Computed values

When tetragonal ordered Mg0.2Cd0.4Hg0.4Te (#119) (+2% uniaxial strain along [001]) is calculated with HSE, the atomic volume is 35.2 Å3/atom.
We ran PET-OMat-S (machine-learned potential) on orthorhombic CN4Si2 (#41) (-4.5% biaxial strain in the (010) plane) and found that its atomic volume is 12.5 Å3/atom.
When monoclinic BiO7SbTe2 (#5) is calculated with HSE, the atomic volume is 17.3 Å3/atom.
We ran GGA-PBEsol on rhombohedral ordered Cd0.2Zn0.8Se0.8Te0.2 (#160) and found that its atomic volume is 24.5 Å3/atom.
When monoclinic Co5MoRuW (#5) is calculated with HSE, the atomic volume is 11.5 Å3/atom.
When WTi2IrO8 (Cmm2) (at 10 GPa) is calculated with PET-OMat-S (machine-learned potential), the atomic volume is 10.7 Å3/atom.
We ran BEEF-vdW on cubic strontium iron tungstate (#225) (spins ferromagnetic) (remark: doubtful: the cell isn't fully relaxed) and found that its atomic volume is 12.4 Å3/atom. As measured, Sr2FeWO6 (P21/c) has a volume of 12.57 Å³/atom (diffraction).
We ran HSE06+D3 on monoclinic C6FI2N3O6 (#5) (+1% uniaxial strain along [001]) and found that its atomic volume is 17.1 Å3/atom.
We ran MACE-MPA-0 (machine-learned potential) on hexagonal indium bismuthide (#187) and found that its atomic volume is 30.5 Å3/atom. When InBi (P4/nmm) is measured, the volume is 29.88 Å³/atom (diffraction).
We ran r²SCAN+D3(BJ) on trigonal AlSe2 (#164) and found that its atomic volume is 20.6 Å3/atom.
We ran GGA-PBEsol on PtFe15 (Pm-3m) (-0.5% uniaxial strain along [001]) and found that its atomic volume is 11.3 Å3/atom.
We ran SevenNet-l3i5 (machine-learned potential) on cubic Ag2I6Mn (#225) and found that its atomic volume is 32.9 Å3/atom.
We ran HSE on monoclinic RhSnTe (#14) and found that its atomic volume is 22.1 Å3/atom.
We ran MACE-MPA-0 (machine-learned potential) on RuPd5 (C2/m) and found that its atomic volume is 15.1 Å3/atom.
We ran r²SCAN on hexagonal-diamond germanium (#194) and found that its atomic volume is 22.8 Å3/atom. When Ge (Fd-3m) is measured, the volume is 22.64 Å³/atom (298 K, diffraction).
We ran GGA-PBEsol on UOsGa5 (P4/mmm) (+2% biaxial strain in the (100) plane) and found that its atomic volume is 18.2 Å3/atom.